With DFT (LDA), we obtain for scandium oxide in No. 167 (remark: doubtful: it includes the strain energy of another functional's geometry) an enthalpy of formation of -3.98 eV per atom. Experimentally, Sc2O3 (Ia-3) has a formation enthalpy of -1906.7 kJ/mol (298 K).
Calculations on rock-salt CsBr in Fm-3m with PBE+D3(BJ) yield an average electron effective mass of 0.38 m0.
With DFT-PBEsol, we obtain for ordered CdTe0.75Se0.25 in No. 215 (on the lattice of Hg4Te3Se) an average electron effective mass of 0.05 m0.
Calculations on WMoSe2Te2 in No. 44 (+3% uniaxial strain along [001]) with PBE+D3(BJ) yield a longest W bond length in the first coordination shell of 2.739 Å and an average strain perpendicular to the loading direction of -0.521 %.
With PET-OMat-S (machine-learned potential), we obtain for InGaAlP3 in P3m1 a bulk modulus B0 of 71 GPa.
Calculations on Zn6S5Se in No. 156 (-3% biaxial strain in the (0001) plane) with DFT-PBEsol yield a unit-cell edge length a of 3.700 Å, a lattice parameter c of 19.12 Å, a ρ_calc of 4.628 g/cm^3, an avg. NN distance rNN of 2.298 Å, a shortest Se nearest-neighbour distance of 2.365 Å and a longest Se bond length in the first coordination shell of 2.421 Å.
With DFT-PBE, we obtain for Ti2ZrMoC4 in No. 12 (-0.5% biaxial strain in the (001) plane) a DOS within ~0.2 eV of EF of 0.344 states/eV per atom, an E(ε) − E(0) of 1.082 meV per atom and a mean in-plane stress (negative in compression) of -2.960 GPa.
With HSE06@PBE, we obtain for an ultrathin sheet of tungsten ditelluride a calculated energy gap of 1.53 eV.
Calculations on VNb2TaO8 in No. 65 with DFT-r2SCAN yield a magnetic moment per atom of 0.31 μ_B/atom.
Calculations on LaPb2NbO6 in Pmm2 with DFT-PBE yield an average electron effective mass of 0.42 m0.
With LDA+U, we obtain for Li2FeO3 in No. 36 a magnetic moment per atom of 0.00 μ_B/atom.
With DFT-PBE, we obtain for ZrHfGe2Si2 in C2 (on the lattice of ZrTiGe2Si2) a DOS within ~0.2 eV of EF of 0.306 states/eV per atom.
Calculations on Cd3PbS3Se in No. 156 (on the lattice of Cd3HgS3Se) with DFT-PBE yield a calculated energy gap of 1.04 eV.
With DFT-PBEsol, we obtain for Li7TaO6 in No. 146 a calculated Eg (direct) of 4.670 eV.
Calculations on ordered In0.75Ga0.25P in No. 8 (-1% uniaxial strain along [001]) with DFT-r2SCAN yield a calculated Eg (direct) of 1.032 eV. When In0.75Ga0.25P (P63mc) is measured, the band gap is 1.6 eV (nanostructure, 10 K, photoluminescence assigned to band-to-band emission).
With MACE-MPA-0 (machine-learned potential), we obtain for Cu2TiO4 in No. 227 (at 10 GPa) a V/N of 10.2 Å^3/atom.
Calculations on AgLi7O4 in No. 166 with PBE+D3(BJ) yield an average electron effective mass of 0.83 m0.
Calculations on ordered PtGe0.5Si0.5 in No. 26 (+1.6% uniaxial strain along [100]) with rVV10 yield a DOS within ~0.2 eV of EF of 0.238 states/eV per atom.
With DFT-PBE, we obtain for In2GaAlAs4 in No. 160 (on the lattice of In2GaAlP4) an average electron effective mass of 0.05 m0.
Calculations on W3Al in No. 223 with DFT-r2SCAN (remark: without LO-TO splitting) yield a highest optical phonon frequency at Γ of 356 cm⁻¹.
With DFT-PBE, we obtain for ordered W0.5Mo0.5O3 in No. 51 (+2% biaxial strain in the (100) plane) a longest O bond length in the first coordination shell of 1.948 Å and an out-of-plane strain normal to (100) of -0.233 %.
With DFT (LDA), we obtain for As2Te2S in No. 160 a calculated Eg (direct) of 0.280 eV.
Calculations on CoNi2Si6 in Immm (+1.5% biaxial strain in the (001) plane) with PET-OMat-S (machine-learned potential) yield a V/N of 13.2 Å^3/atom.
Calculations on NbW2S6 in P-3m1 (at 3 GPa) with LAK yield a DOS within ~0.2 eV of EF of 0.407 states/eV per atom.